DFT results

With r2SCAN+rVV10, we obtain for Mo3VS8 [#187] a calculated band gap of 0.0 eV.
In the lab, unstrained GaN (P63mc) shows a band gap of 3.4 eV (bulk). With r2SCAN, we obtain for wurtzite GaN [#186] (+4.5% biaxial strain in the (0001) plane, other dimensions held) a calculated band gap of 1.6 eV.
Calculations on InAl2 [#139] with PBE+D3(BJ) yield a calculated band gap of 0.0 eV.
When unstrained InGaO3 (β-Ga2O3 type, C2/m) is measured, the band gap is 3.3 eV (approximate). Calculations on InGaO3 [#148] (+1% biaxial strain in the (0001) plane) with HSE06@PBE yield a calculated band gap of 2.8 eV.
In experiments on PbO (phase not stated), the band gap is 2.76 eV. With SCAN, we obtain for PbO [#31] a calculated band gap of 1.9 eV.
With WC, we obtain for CoCu3AgCd3 [#99] (remark: not the ground state) a calculated band gap of 0.0 eV.
In experiments on unstrained PbV2O6 (Pnma), the band gap is 2.6 eV. Calculations on PbV2O6 [#62] (+3.6% shear strain between [001] and [010]) with HSE06 yield a calculated band gap of 3.2 eV.
Calculations on Rb2FBr [P4/mbm] (+1% uniaxial strain along [100]) with HSE06@PBE yield a calculated band gap of 4.6 eV.
With HSE06, we obtain for a two-dimensional crystal of BiSbSeTe2 a calculated band gap of 1.1 eV.
Experiment gives BN (P63/mmc) a band gap of 6.4 eV (hexagonal, approximate). Calculations on hexagonal BN (started as P63/mmc) with LDA (VWN) yield a calculated band gap of 3.4 eV.
With PBEsol, we obtain for CaSrTi2O6 [#38] (-1% biaxial strain in the (001) plane) a calculated band gap of 2.1 eV.
With WC, we obtain for TiGeO4 [#65] a calculated band gap of 1.1 eV.
Calculations on Cd2PI [R3m] (+3% uniaxial strain along [1-100], other dimensions held) with PBEsol yield a calculated band gap of 0.0 eV.
With rVV10, we obtain for Ti2TaW3 [#156] (+1.6% biaxial strain in the (0001) plane, other dimensions held) a calculated band gap of 0.0 eV.
Calculations on VNb3N4 [#166] (at 15 GPa) with PBEsol yield a calculated band gap of 0.0 eV.
With HSE03, we obtain for a two-dimensional crystal of MnTe (remark: not the ground state) a calculated band gap of 0.0 eV.
With HSE06@PBE, we obtain for alpha-quartz-type CO2 (at 7.5 GPa) a calculated band gap of 8.7 eV.
Calculations on Ru3Co2Ni [#164] (on the lattice of Fe3Co2Ni) with vdW-DF-cx yield a calculated band gap of 0.0 eV.
With PBE, we obtain for NaOsCa2O6 [#225] a calculated band gap of 0.0 eV.
Calculations on LuInScAlO6 [#146] with r2SCAN yield a calculated band gap of 4.2 eV.
Experiment gives CuBr (cubic, F-43m) a band gap of 2.94 eV (293 K). Calculations on beta-CuBr [P63mc] with PBE0 yield a calculated band gap of 2.1 eV.
Measurements on NbFeSb (F-43m) find a band gap of 0.51 eV (at an unstated temperature, from high-temperature transport measurements). Calculations on NbFeSb [#216] with PBE0 yield a calculated band gap of 2.0 eV.
Calculations on GeSi3O8 [#65] with GLLB-SC yield a calculated band gap of 6.4 eV.
As measured, unstrained SiO2 (quartz, P3121) has a band gap of 9.0 eV (approximate). Calculations on alpha-quartz SiO2 (+2.4% biaxial strain in the (0001) plane) with HSE06@PBE yield a calculated band gap of 7.4 eV.
With HSE06@PBE, we obtain for CdHgZnS3 [#156] (+2.25% shear strain between [1-100] and [11-20]) a calculated band gap of 1.5 eV.
When HfTiO4 (orthorhombic, Pbcn) is measured, the optical gap is 3.42 eV (film, annealed, indirect allowed transition, XPS Hf:Ti 0.38:0.62, optical absorption). Calculations on HfTiO4 [#7] (+3.6% uniaxial strain along [010]) with GLLB-SC yield a calculated band gap of 5.0 eV.
Calculations on BaAl2ZrO6 [#155] with PBE+U yield a calculated band gap of 3.1 eV.
In the lab, unstrained Gd2O2Se (P-3m1) shows a band gap of 3.6 eV (powder). With WC, we obtain for Gd2O2Se [#139] (on the lattice of Gd2O2Te) a calculated band gap of 1.5 eV.
Calculations on a two-dimensional crystal of Zr4S5Se3 (+3.2% biaxial strain in its plane) with PBE yield a calculated band gap of 1.0 eV.
Calculations on cubic vacancy-ordered double perovskite Rb2SnI6 (+2.4% biaxial strain in the (001) plane) with HSE06 yield a calculated band gap of 0.9 eV.
Experimentally, HfO2 (amorphous) has a band gap of 5.7 eV (electron energy loss spectroscopy). With PBEsol, we obtain for HfO2 [Pca21] a calculated band gap of 4.3 eV.
Measurements on GeTe (amorphous) find an optical gap of 0.7 eV (298 K, Tauc gap). Calculations on rock salt GeTe with PBE yield a calculated band gap of 0.2 eV.